Calculated properties

monoclinic Sn₂OF₂ (#12) (+1% (001) biaxial strain, out-of-plane dimension fixed) was studied in HSE06@PBE (remark: doubtful: the k-points may have missed a band edge, or a crossing of bands), where its calculated band gap equals 3.34 eV. Within HSE06@PBE, MgZnO2 (Cm) is found to have a calculated band gap of 3.47 eV. Measurements on MgZnO2 (alloy, P63mc) find a band gap of 4.5 eV (film). orthorhombic Mg₂Zn₃O₅ (#44) (+2% axial strain along [100] at fixed cross-section) was studied in DFT-PBEsol, where its calculated band gap equals 1.34 eV. When Zn0.6Mg0.4O (alloy, wurtzite, P63mc) is measured, the optical gap is 4.35 eV (film, 298 K, direct-gap plot, excitonic edge, barrier layer, optical transmittance). monoclinic SiGe₅N₈ (#6) was studied in DFT-HSE06, where its calculated band gap equals 3.82 eV. tetragonal K₂SnCl₆ was studied in DFT-HSE06, where its calculated band gap equals 3.99 eV. Within PBE+D3(BJ), α-SnO (+2.4% axial strain in the [001] direction) (remark: doubtful: the gap is so narrow that the bands may be crossed or inverted) is found to have a calculated band gap of 0.06 eV. Experiment gives unstrained SnO (P4/nmm) a band gap of 0.7 eV. Within HSE06@PBE, hexagonal In₂GaAlO₆ (#187) (under biaxial strain of +1% in the (112̄0) plane) is found to have a calculated band gap of 3.35 eV. trigonal GaAlSb₂ (#156) was studied in DFT (LDA) (remark: doubtful: the gap is so narrow that the bands may be crossed or inverted), where its calculated band gap equals 0.09 eV. L12 ScGa3 (Pm-3m) was studied in DFT-r2SCAN, where its calculated band gap equals 0.00 eV. When it is measured, the band gap is 0 eV (a metal, no gap). Within DFT-PBEsol, monoclinic Fe₄Ni (#12) (under biaxial strain of +3% in the (100) plane) is found to have a calculated band gap of 0.00 eV. Within DFT (LDA), hexagonal WMoO₆ (#191) is found to have a calculated band gap of 0.22 eV. A sheet of SnGeS2Se2 was studied in DFT-HSE06, where its calculated band gap equals 1.14 eV. rhombohedral LuAl₃O₆ (#146) (under biaxial strain of +2.25% in the (112̄0) plane) was studied in HSE06@PBE, where its calculated band gap equals 6.46 eV. Within HSE06@PBE, rhombohedral GaAlAsSb (#160) (strained +4.5% in shear between [11̄00] and [112̄0]) is found to have a calculated band gap of 0.78 eV. GeSi3 (Pmn21) (+1.5% biaxial strain in the (010) plane) was studied in DFT-r2SCAN, where its calculated band gap equals 0.64 eV. Within DFT-PBEsol, orthorhombic TaTiMo₂ (#35) is found to have a calculated band gap of 0.00 eV. Na2TaNbO6 (R-3) was studied in mBJ, where its calculated band gap equals 3.22 eV. Within DFT-PBEsol, monoclinic GeSiO₄ (#5) (-1.5% axial strain in the [100] direction) is found to have a calculated band gap of 4.27 eV. rhombohedral Al₂PAs (#160) (at a pressure of 1.5 GPa) was studied in PBE0@PBE, where its calculated band gap equals 2.66 eV. Within mBJ, orthorhombic MgZn₂O₃ (#44) is found to have a calculated band gap of 3.21 eV. In the lab, MgZn2O3 (alloy, P63mc) shows a band gap of 3.99 eV (film, optical transmission). Within PBE0@PBE, monoclinic CdZn₃O₄ (#8) (under biaxial strain of +2.4% in the (001) plane) is found to have a calculated band gap of 2.60 eV. Experimentally, CdZn3O4 (alloy, P63mc) has a band gap of 2.46 eV (film, near-band-edge luminescence). Within DFT-r2SCAN, monoclinic Y₂O₃ (#11) (under biaxial strain of +0.75% in the (010) plane) is found to have a calculated band gap of 3.35 eV. In the lab, unstrained Y2O3 (Ia-3) shows a band gap of 5.6 eV (approximate value). Within vdW-DF-cx, hexagonal WVAs₂Cl₂ (#187) (at a pressure of 6 GPa) is found to have a calculated band gap of 0.00 eV. Within DFT-HSE06, a 2D slab of GeGaSbTe₄ is found to have a calculated band gap of 0.33 eV. monoclinic Mg₃CdZn₄O₈ (#6) (+2% axial strain along [001] at fixed cross-section) was studied in PBE+D4, where its calculated band gap equals 0.84 eV. Within DFT-PBEsol, hexagonal AuGaO₂ (#194) is found to have a calculated band gap of 0.00 eV. Within DFT-PBE, trigonal K₅LiF₆ (#164) (remark: doubtful) is found to have a calculated band gap of 5.93 eV. Within rev-vdW-DF2, cubic NaBr (#225) (with the lattice vectors of NaCl) is found to have a calculated band gap of 4.68 eV. Experimentally, unstrained NaBr (rock-salt, Fm-3m) has a band gap of 7.5 eV (approximate). Within HSEsol, In3GaSe3S (P3m1) is found to have a calculated band gap of 1.08 eV. Within DFT-PBEsol, a 2D slab of MoSeTe (remark: doubtful: the gap is so narrow that the bands may be crossed or inverted) is found to have a calculated band gap of 0.13 eV. rhombohedral SiSn (#166) was studied in HSE06@PBE, where its calculated band gap equals 0.87 eV. triclinic In₈GeSiO₁₆ (#2) (at a pressure of 4 GPa) was studied in HSE06@PBE, where its calculated band gap equals 2.81 eV.